{"compound": "C₆H₈N₈O₈", "space_group": "C2/m, #12", "system": "external pressure of 3 GPa", "method": "HSE06+D3", "atomic volume [Å³/atom]": 8.6, "expt.": "C6H8N8O8 (C2/m) at ambient pressure: volume = 9.69 Å³/atom (294 K, diffraction)"}
{"compound": "C₂₆H₁₆Te₂", "space_group": "P2/c, #13", "method": "rVV10", "formation enthalpy [eV per atom]": 0.00}
{"compound": "LuRhIn5", "space_group": "P4/mmm", "method": "MS1", "electronic DOS in a window of about ±0.2 eV centered on the Fermi energy [states/eV per atom]": 0.300}
{"compound": "antifluorite K₂O", "method": "SevenNet-0 (machine-learned potential)", "polycrystalline shear modulus in the Voigt-Reuss-Hill approximation [GPa]": 14.56, "E_Hill [GPa]": 36.96, "elastic constant C11 [GPa]": 72.41, "elastic constant C12 [GPa]": 3.81, "elastic constant C44 [GPa]": 7.50, "Hill-averaged Poisson ratio": 0.269}
{"compound": "TiAl3-type VPt₃", "system": "ε_biax = -2.4% in the (001) plane", "method": "GGA-PBEsol", "magnetization M [μB per atom]": 0.13, "expt.": "unstrained VPt3 (I4/mmm): saturation moment per atom = 0.025 μB (4.2 K, high-field magnetization to 150 kOe)"}
{"compound": "V₃GeSi₅", "space_group": "I4mm, #107", "method": "SevenNet-l3i5 (machine-learned potential)", "formation enthalpy [eV per atom]": -0.36}
{"compound": "W3Co2Cu3", "space_group": "P-62m", "method": "GGA-PBEsol", "formation enthalpy [eV per atom]": 0.28}
{"compound": "Pt₂Si₃", "space_group": "P6₃/mmc, #194", "method": "r2SCAN meta-GGA", "atomic volume [Å³/atom]": 15.9}
{"compound": "CaPbTl2Se2I2", "space_group": "R3m", "method": "PBE0", "theoretical minimum direct band gap [eV]": 2.544}
{"compound": "Ni7Ge", "space_group": "P-6m2", "system": "+2.4% biaxial strain in the (0001) plane", "method": "HSE06 hybrid DFT", "remark": "doubtful: the cell isn't fully relaxed", "theoretical energy band gap [eV]": 0.00}
{"compound": "NbZrW₂C₄", "space_group": "P2/m, #10", "method": "GGA-PBEsol", "electronic DOS in a window of about ±0.2 eV centered on the Fermi energy [states/eV per atom]": 0.349, "polycrystalline shear modulus in the Voigt-Reuss-Hill approximation [GPa]": 214.5, "E_Hill [GPa]": 529.7, "Hill-averaged Poisson ratio": 0.235, "aggregate compressional wave velocity VP [km/s]": 7.367, "shear sound speed (polycrystalline) [km/s]": 4.337}
{"compound": "Zr₄Ru", "space_group": "R-3m, #166", "method": "r2SCAN meta-GGA", "optical reflectance for 589 nm light [%]": 55.24, "589 nm refractive index": 3.788, "193 nm refractive index": 0.945, "imaginary refractive index (193 nm)": 2.400}
{"compound": "In₆P₃AsSb₂", "space_group": "P3m1, #156", "method": "r2SCAN meta-GGA", "bulk modulus K [GPa]": 56}
{"compound": "Ti2ZrRuN4", "space_group": "P-6m2", "method": "r2SCAN meta-GGA", "electronic DOS in a window of about ±0.2 eV centered on the Fermi energy [states/eV per atom]": 0.723}
{"compound": "Mn4Rh4Ir3RuSi4", "space_group": "P-43m", "method": "MACE-MPA-0 (machine-learned potential)", "remark": "without LO-TO splitting", "highest optical phonon frequency at Γ [cm^-1]": 340}
{"compound": "IrMo4Al5", "space_group": "P4/mmm", "method": "HSEsol", "electronic DOS in a window of about ±0.2 eV centered on the Fermi energy [states/eV per atom]": 0.455}